First-principles data

Cu2V3N in P4_132
functional: r2SCAN
number of electrons in occupied 3d states per V atom: 3.9
centre of gravity of the occupied V 3d states with respect to the Fermi energy: -1.92 eV
number of electrons in occupied 3d states per Cu atom: 9.6
centre of gravity of the occupied Cu 3d states with respect to the Fermi energy: -3.37 eV
number of electrons in occupied 2p states per N atom: 4.1
centre of gravity of the occupied N 2p states with respect to the Fermi energy: -5.72 eV

Fe12LaB6 in R-3m
functional: r2SCAN
Drude plasma frequency: 2.94 eV
root-mean-square Fermi velocity: 2.36 ×10⁵ m/s
interconnect figure of merit ρλ: 16.3 ×10⁻¹⁶ Ω m²
minimum plasma frequency: 2.80 eV
max. plasma freq.: 3.20 eV
product of resistivity and electron mean free path along the most favourable axis: 12.7 ×10⁻¹⁶ Ω m²

PdPt2Te4 in C2/m
functional: r2SCAN
average QTAIM charge of Pd: -0.08 e
average QTAIM charge of Pt: -0.41 e
average QTAIM charge of Te: 0.23 e

Bi3Zr5N in P6_3/mcm
functional: r2SCAN
remark: metallic, and in good metals electrons carry most of the heat
Pugh's ratio B/G: 2.28
vl: 4.23 km/s
shear-wave speed cs: 2.23 km/s
average sound velocity: 2.49 km/s
Debye temperature: 269 K
minimum phonon thermal conductivity: 0.64 W/m·K

Ba2Au4InSn3 in P-4m2
functional: r2SCAN
Vzz(Ba): 2.80 ×10²¹ V/m²
asymmetry parameter of the electric field gradient at Ba: 0.40
magnitude of the Ba quadrupole coupling constant: 16.0 MHz
max. NQR freq. (Ba): 8.18 MHz
Vzz(In): -6.16 ×10²¹ V/m²
asymmetry parameter of the electric field gradient at In: 0.00

RhKF6 in R-3
functional: HSE06
computed Eg^dir: 2.09 eV

Ni4ZnIn in C2/m
functional: r2SCAN
(ρλ)_max (worst transport axis): 9.70 ×10⁻¹⁶ Ω m²

FeTlCl4 in P2_1/m
functional: r2SCAN+U+rVV10
magnetic moment per atom: 0.0 μB/atom

Ba3P14 in P2_1/c
functional: r2SCAN
me*: 0.93 mₑ

TaInBa2S6 in P2_1/c
functional: r2SCAN+rVV10
average QTAIM charge of Ba: 1.52 e
average QTAIM charge of In: 1.48 e
average QTAIM charge of Ta: 2.24 e
average QTAIM charge of S: -1.13 e

Ru2I5Br in Amm2
functional: HSE06
computed band gap: 0.8 eV

BiMgSrH in P4/nmm
functional: r2SCAN
elastic constant C11: 84.5 GPa
elastic constant C12: 13.3 GPa
elastic constant C13: 22.3 GPa
elastic constant C33: 43.6 GPa
elastic constant C44: 28.2 GPa
elastic constant C66: 21.8 GPa

Cu2ScLaAs4 in P4mm
functional: r2SCAN
reflectance trough wavelength: 610 nm
reflectance R(λ_dip): 45 %

LiDyP4O12 in C2/c
functional: r2SCAN
volume: 12 A^3/atom
experiment: volume = 12.28 Å³/atom (295 K, diffraction)

NiMgLa2 in P4/mmm
functional: r2SCAN
La 5d PDOS at EF (states/eV/La atom): 0.86
La 4f PDOS at EF (states/eV/La atom): 0.099
Ni 3d PDOS at EF (states/eV/Ni atom): 0.43

C9H17NO6 in P21
functional: r2SCAN+rVV10
shear elastic modulus: 8.7 GPa
tensile modulus: 22.9 GPa
Poisson's ratio: 0.32
ρ_calc: 1.54 g cm⁻³
bulk modulus: 20.0 GPa
elastic anisotropy (universal index): 3.2

ZnMgPbF6 in P-31c
functional: r2SCAN
volume: 14 A^3/atom

BiAuPd6 in P4/mmm
functional: r2SCAN
average QTAIM atomic volume of Pd: 15.8 Å³
average QTAIM atomic volume of Au: 17.8 Å³
average QTAIM atomic volume of Bi: 18.0 Å³

C4H5ON2I in P-1
functional: r2SCAN+rVV10
mh* (22° from c): 2.1 mₑ
hole mass 24° off the a-axis: 2.8 mₑ
hole effective mass mh* at 33° from the b* axis: 5.8 mₑ

Zn4CuMg in Pmma
functional: r2SCAN
optical absorption per unit volume of a small spherical particle in water between 400 and 700 nm: 8.8 μm²/μm³
optical absorption per unit volume of a small spherical particle in water between 700 and 1350 nm: 3.0 μm²/μm³

HfY2Se5 in Pnma
functional: r2SCAN
Vzz(Y): 3.21 ×10²¹ V/m²
asymmetry parameter of the electric field gradient at Y: 0.87
Vzz(Hf): -8.77 ×10²¹ V/m²
asymmetry parameter of the electric field gradient at Hf: 0.94
magnitude of the Hf quadrupole coupling constant: 715 MHz
max. NQR freq. (Hf): 139 MHz

PdCo2V2 in P4/mbm
functional: r2SCAN
real dielectric function ε1(633 nm): 14
imaginary part of the dielectric function at 633 nm: 37

C10H10Br4MnN2 in C2/c
functional: r2SCAN+rVV10
volume: 12 A^3/atom

Sc3Zr in P21/m
functional: r2SCAN
elastic constant C11: 113 GPa
elastic constant C12: 40.2 GPa
elastic constant C13: 36.8 GPa
elastic constant C22: 120 GPa
elastic constant C23: 40.3 GPa
elastic constant C33: 111 GPa

Mg4In4Ga in I4/mmm
functional: r2SCAN
nearest-neighbour Mg–Ga distance: 3.08 angstrom
NN In–In separation: 3.14 angstrom

SnInCdCl5 in C2/c
functional: r2SCAN+rVV10
volume: 31 A^3/atom

RhNiAsO6 in P-31c
functional: r2SCAN+U
number of electrons in occupied 3d states per Ni atom: 8.1
centre of gravity of the occupied Ni 3d states with respect to the Fermi energy: -3.35 eV
number of electrons in occupied 4d states per Rh atom: 6.8
centre of gravity of the occupied Rh 4d states with respect to the Fermi energy: -3.92 eV
number of electrons in occupied 4s states per As atom: 0.7
centre of gravity of the occupied As 4s states with respect to the Fermi energy: -9.94 eV

Ba2PdCrO6 in P-3m1
functional: r2SCAN
nearest-neighbour Cr–O distance: 1.93 angstrom
nearest-neighbour Pd–O distance: 2.00 angstrom
nearest-neighbour Ba–O distance: 2.87 angstrom

C24H26N4O14 in P-1
functional: r2SCAN+rVV10
effective electron mass along a direction 7° from [010]: 4.5 mₑ
effective electron mass at 18° to the c direction: 30 mₑ

NpBr6Cl in C2/m
functional: r2SCAN+rVV10
spacing between the uppermost valence band and the next one of like spin: 0.00 eV

TiFe6Ga in P4/mmm
functional: r2SCAN
real dielectric function ε1(633 nm): -3.4
imaginary part of the dielectric function at 633 nm: 25

RuTaLiSi in F-43m
functional: r2SCAN shifted to the HSE06 gap
α_dir(589 nm): 0.00 per μm
η_max of an ideal 0.5 μm thick solar cell (direct transitions only): 7.1 %